Q: What does rev-vdW-DF2+SOC give for MnS2 (P-3m1)?
A: The magnetic moment is 0.9 μB per atom.

Task: estimate the DFT (r2SCAN) result for Ba2CdNRu (P4/mmm).
Answer: bulk modulus 58 GPa

Task: estimate the hybrid DFT (HSE06) result for ordered Mg0.25Hg0.75S (R3m) ((0001) biaxial strain, ε = +0.8%).
Answer: strain normal to the (0001) plane -0.670 %

Task: estimate the hybrid DFT (HSE06) result for NpSn3 (P4/mmm) (+1.5% biaxial strain parallel to (100), zero out-of-plane strain).
Answer: calculated band gap 0.0 eV
Experiment gives unstrained NpSn3 (Pm-3m) a band gap of 0 eV (a metal, no gap).

Q: What does MACE-MPA-0 (machine-learned potential) give for Fe5RhPt2 (I4/mmm) (+2% biaxial strain in the (001) plane)?
A: The energy relative to the unstrained cell is 3.568 meV/atom and the mean in-plane stress, positive in tension is 1.941 GPa.

Task: estimate the DFT (r2SCAN) result for CdPb3Se4 (P4/mmm).
Answer: lattice constant a 4.314 Å, lattice constant c 12.04 Å, density 7.777 g/cm³, mean distance to the nearest neighbour 2.914 Å, shortest distance from Cd to its first shell of neighbours 2.816 Å and longest distance from Cd to its first shell of neighbours 3.051 Å

Q: What does SevenNet-l3i5 (machine-learned potential) give for CoFe9Pt2 (C2/m)?
A: The shear modulus (Hill average) is 36.48 GPa, the Young's modulus (Hill average) is 102.2 GPa, the Poisson's ratio (Hill average) is 0.402, the longitudinal speed of sound in a polycrystal is 4.625 km/s, the transverse speed of sound in a polycrystal is 1.876 km/s and the elastic Debye temperature is 271.0 K.

Task: estimate the evGW0@r2SCAN result for ordered Sn0.5Si2.5N4 (I-4).
Answer: calculated band gap 5.2 eV